Simulation summary

* NbVO5 (space group Pnma, no. 62), point defect Au(V), 1-in-4 replacement: DFT-r2SCAN calculated max. energy gap near E_F 0.312 eV, calculated occupied-unoccupied gap 0.000 eV
* Cs2NiCl5 (space group I4mm, no. 107), neutral point defect V(Cs), calculated in a cell of 32 atoms: DFT-r2SCAN calculated max. energy gap near E_F 0.882 eV, calculated occupied-unoccupied gap 0.000 eV
* Zn8S7Se (space group P-4m2), Cd substituting for Zn (site 2 of 4), 6.25% Cd: GW (G0W0 from PBE) calculated max. energy gap near E_F 2.869 eV, calculated occupied-unoccupied gap 2.869 eV
* Se36S17I (space group C2): rVV10 (remark: doubtful: the moment doesn't fit the electron count, so bands are partly filled on this k-mesh) calculated max. energy gap near E_F 0.729 eV, calculated occupied-unoccupied gap 0.000 eV
* CaSnO3 (space group R-3): evGW0@PBEsol calculated max. energy gap near E_F 5.080 eV, calculated occupied-unoccupied gap 5.080 eV [experiment: band gap 4.4 eV (powder, optical absorption)]
* CdSe (space group Pmmn, no. 59): r²SCAN+rVV10 calculated max. energy gap near E_F 1.121 eV, calculated occupied-unoccupied gap 1.121 eV [experiment: CdSe (P63mc): band gap 1.8 eV (295 K)]
* β-PtO2 (space group Pnnm): HSEsol calculated max. energy gap near E_F 1.934 eV, calculated occupied-unoccupied gap 1.934 eV [experiment: PtO2 (P-3m1): band gap 1.8 eV (nanostructure, quoted from Jin et al.)]
* ordered Cd0.8Zn0.2O (space group R3m, no. 160): HISS calculated max. energy gap near E_F 1.892 eV, calculated occupied-unoccupied gap 1.892 eV [experiment: Cd0.8Zn0.2O (alloy, Fm-3m): optical gap 2.52 eV (film, Optical gap)]
* MgCdS2 (space group P-4m2): DFT-HSE06 calculated max. energy gap near E_F 3.153 eV, calculated occupied-unoccupied gap 3.153 eV
* Sr2LuBiO6 (space group C2/m, no. 12), point defect Cd(Lu), 1-in-4 replacement: HISS calculated max. energy gap near E_F 3.197 eV, calculated occupied-unoccupied gap 0.000 eV, net spin magnetic moment per cell 1 μB, maximum local spin moment 0.161 μB
* BaO3 (space group Aea2), P substituting for O (5-fold site), 16.7% P: RS-DDH calculated max. energy gap near E_F 2.545 eV, calculated occupied-unoccupied gap 2.545 eV, net spin magnetic moment per cell 1 μB, maximum local spin moment 0.120 μB
* Cu3Ga3Se2Te4 (space group C2, no. 5): r²SCAN+rVV10 calculated max. energy gap near E_F 0.588 eV, calculated occupied-unoccupied gap 0.588 eV
* NaAuPbTe2 (space group P-1, no. 2), point defect Bi(Pb), 1-in-6 replacement: DFT-HSE06 calculated max. energy gap near E_F 1.202 eV, calculated occupied-unoccupied gap 0.000 eV
* WO3 (space group P6_3cm, no. 185), point defect Se(O) (next to 1 W), 1-in-18 replacement: DFT-HSE06 calculated max. energy gap near E_F 1.531 eV, calculated occupied-unoccupied gap 1.531 eV [experiment: WO3 (P21/c): band gap 2.8 eV (n-type)]
* ordered Mg0.25Cd0.75S0.75Se0.25 (space group Pm, no. 6), neutral point defect V(Cd) (site 1 of 3), calculated in a cell of 32 atoms: DFT-PBEsol calculated max. energy gap near E_F 1.404 eV, calculated occupied-unoccupied gap 0.000 eV
* Zn2BiSbO6 (space group R-3, no. 148), point defect F(O), 1-in-18 replacement: DFT-HSE06 calculated max. energy gap near E_F 2.216 eV, calculated occupied-unoccupied gap 0.000 eV
* CsMgH3 (space group R-3m, no. 166): DFT-HSE06 calculated max. energy gap near E_F 3.663 eV, calculated occupied-unoccupied gap 3.663 eV
* ordered Mg0.5Zn0.5GaAlO4 (space group Imm2, no. 44), neutral point defect V(O) (next to 1 Al, 2 Ga and 1 Mg), calculated in a cell of 28 atoms: DFT-HSE06 calculated max. energy gap near E_F 3.074 eV, calculated occupied-unoccupied gap 3.074 eV
* Ag6SiSO8 (space group I4_1/amd, no. 141), point defect Ge(Ag) (4-fold site), 1-in-12 replacement: TM calculated max. energy gap near E_F 0.402 eV, calculated occupied-unoccupied gap 0.000 eV
* ordered In0.2Ga0.6Al0.2Sb (space group P1, no. 1), neutral point defect Al(Ga) (site 1 of 3), calculated in a cell of 30 atoms: DFT-HSE06 calculated max. energy gap near E_F 0.993 eV, calculated occupied-unoccupied gap 0.993 eV
* CdSn3Zn2O6 (space group Pm, no. 6), neutral point defect V(Sn) (site 1 of 3), calculated in a cell of 24 atoms: HSE06+D3 calculated max. energy gap near E_F 1.195 eV, calculated occupied-unoccupied gap 1.195 eV
* GeSb4STe6 (space group P-3m1, no. 164), point defect Hg(Sb) (next to 6 Te), 1-in-16 replacement: DFT-HSE06 calculated max. energy gap near E_F 0.506 eV, calculated occupied-unoccupied gap 0.000 eV
* Rb4PbBr6 (space group R-3c, no. 167), neutral point defect V(Rb) (6-fold site), calculated in a cell of 44 atoms: DFT (LDA) calculated max. energy gap near E_F 3.704 eV, calculated occupied-unoccupied gap 0.000 eV
* demicheleite-(Br) (BiSBr) (space group Pnma), Se substituting for Br, 1 in 8: PBE0@PBE (remark: doubtful) calculated max. energy gap near E_F 1.634 eV [experiment: undoped BiSBr (SbSI type, Pnma): band gap 1.88 eV]